First-principles data

PET-OMAD-S+D3(BJ) (machine-learned potential) gives orthorhombic Cs2LiVO4 (cesium lithium vanadium oxide) in Cmc21 a mean atomic volume of 17.5 Å³ per atom. Experiment gives it a volume of 19.02 Å³/atom (diffraction).

DFT (LDA) gives monoclinic SnPbGe2Si2 in Cm a DOS within ~0.4 eV of EF of 0.093 states/eV per atom and a ΔE_mix vs. Cm SnGeSi and Cm PbGeSi of 7.574 meV/atom.

DFT (LDA) predicts that P substituting for Ge in GeC7 in P-43m (1 in 8) (remark: doubtful) has an energy of substitution of -0.71 eV.

RPBE+D3 predicts that In substituting for Sn (next to 3 Ge and 1 Sn) in Sn4SiGe3 in P3m1 (under +3% of biaxial strain in the (0001) plane (on the ordered crystal's own axes), 6.25% In) has a DOS within ~0.4 eV of EF of 0.157 states/eV per atom.

DFT-PBEsol gives monoclinic ordered Mg0.25Cd0.75S0.5Se0.5 in Cm a mean atomic volume of 25.9 Å³ per atom.

DFT-PBEsol predicts that a Ga dopant on a Sn site (Ga(Sn)) in hexagonal Mn-Sn compound Mn3Sn in P63/mmc (1 out of 6) has an energy of substitution of -0.17 eV.

GFN1-xTB (tight binding) gives rhombohedral PbSi2N4 in R3m a mean atomic volume of 10.8 Å³ per atom.

DFT-PBEsol predicts that the (110) surface of cubic Li-Zn compound LiZn in Pm-3m (thickness t = 17.2 Å) has a DOS within ~0.2 eV of EF of 0.344 states/eV per atom.

RPBE predicts that the (110) surface of tetragonal Ru-Ni-Al compound RuNiAl2 in P4/mmm (thickness t = 8.4 Å) has a DOS within ~0.2 eV of EF of 0.537 states/eV per atom.

DFT-PBEsol predicts that a film with its surfaces parallel to the (111) planes of CaF2 (calcium fluoride) (thickness t ≈ 9 Å) has a theoretical direct gap Eg,dir of 6.960 eV.

DFT-PBE gives the (001) surface of C11b tungsten disilicide (thickness t = 7.8 Å) a work function Φ of 4.50 eV. As measured, WSi2 (I4/mmm) has a work function of 4.62 eV.

PBE+D3(BJ) gives a two-dimensional structure of tetragonal CuSnO2 (copper tin oxide) in P4mm (1 layer thick) a formation enthalpy of -0.70 eV/atom.